Calculated properties

Formula  Space group  Case  Theory  Remark  Result  experimental value
MgPbSe₆Sn₄  P2/m, No. 10  [001]–[010] shear strain: +3.6%  LDA  -  theoretical band gap 0.00 eV  -
Au₂HfIn  Fm3̄m, No. 225  -  SevenNet-l3i5 (machine-learned potential)  without LO-TO splitting  top optical phonon 119 cm-1  -
zinc germanium phosphide  P4̄m2, No. 115  ε_biax = +3% in the (001) plane, all other strains zero  PBEsol  -  lowest optical phonon at the zone centre (negative if imaginary) 96.89 cm⁻¹  -
InTi₂W  P4/mmm, No. 123  -  PET-OMat-S (machine-learned potential)  -  volume 17.7 Å³/atom  -
Al₂GaIn₂Sb₅  R3m, No. 160  -  GAM  -  shear modulus (Hill average) 23.58 GPa; Young's modulus (Hill average) 58.33 GPa; elastic constant C11 71.78 GPa; elastic constant C12 21.44 GPa; elastic constant C13 17.03 GPa; elastic constant C33 77.90 GPa  -
Cd₃MgTe₄  P4̄3m, No. 215  -  SCAN+rVV10  -  volume 34.1 Å³/atom  -
Ge₃Pd₄Si  Pmm2, No. 25  -  PBEsol  doubtful  density of states within about 0.2 eV of the Fermi level 0.737 states/eV per atom  -
ZrTiHf2O8  Immm  on the lattice of ZrTiGe2O8  LDA  -  theoretical band gap 2.99 eV  -
CdCl₆Rb₂Sn  R3̄, No. 148  -  HISS+SOC  -  hole mass (harmonic mean over directions) 0.706 m_e  -
PdPtTi₂  Cmmm, No. 65  -  EAM (force field)  -  shear modulus (Hill average) 32.50 GPa; Young's modulus (Hill average) 90.79 GPa; Poisson's ratio (Hill average) 0.397; longitudinal speed of sound in a polycrystal 4.338 km/s; transverse speed of sound in a polycrystal 1.793 km/s; elastic Debye temperature 238.2 K  -
F₆NbV  I4/mmm, No. 139  -  WC  doubtful: it includes the strain energy of another functional's geometry  energy of formation -2.90 eV/atom  -
C₂NbSc  R3̄m, No. 166  -  r2SCAN-L  -  volume 11.8 Å³/atom  -
GaCoF6  R-3  -  HLE17  -  net moment 0.50 μB/atom  -
1T-tantalum diselenide  -  under uniaxial strain of +1% in the [11̄00] direction  LDA  -  volume 20.4 Å³/atom  unstrained TaSe2 (P63/mmc): volume = 21.75 Å³/atom (diffraction)
Nb5Zn  P-62m  -  rVV10  -  theoretical band gap 0.00 eV  -
CaMgZn2Al  I-4m2  +1.5% biaxial strain in the (001) plane  LDA  -  density of states within about 0.2 eV of the Fermi level 0.496 states/eV per atom  -
Ba₂CuGe₆Ir  Amm2, No. 38  -  r2SCAN  without LO-TO splitting  top optical phonon 225 cm-1  -
AuCs₂Sb  Cmcm, No. 63  -  r2SCAN  doubtful  mean electron mass 0.63 m_e  -
MgPb₂SnTe₄  R3̄m, No. 166  -  MACE-MPA-0 (machine-learned potential)  without LO-TO splitting  top optical phonon 204 cm-1  -
Sc3HfCu2  P4/mmm  -  HSE06  -  density of states within about 0.4 eV of the Fermi level 0.725 states/eV per atom  -
MgRu2Al3  P4/mmm  -  SCAN  doubtful: it includes the strain energy of another functional's geometry  energy of formation -0.67 eV/atom  -
Na₂RbS₃SbSe  Cm, No. 8  in the CsNa₂SbSeS₃ lattice  DD-PBE0  -  theoretical smallest direct gap 4.158 eV  -
Cd3BeS2Te2  R3m  -  BEEF-vdW  -  energy of formation -0.52 eV/atom  -
AgCuF₆  R3̄, No. 148  biaxial ε_∥ = +1.2%, (112̄0) plane  HSE06  -  lattice constant c 13.73 Å; density 4.503 g/cm³; mean distance to the nearest neighbour 1.901 Å; shortest distance from F to its first shell of neighbours 1.877 Å; longest distance from F to its first shell of neighbours 2.057 Å; strain normal to the (11-20) plane -0.382 %  -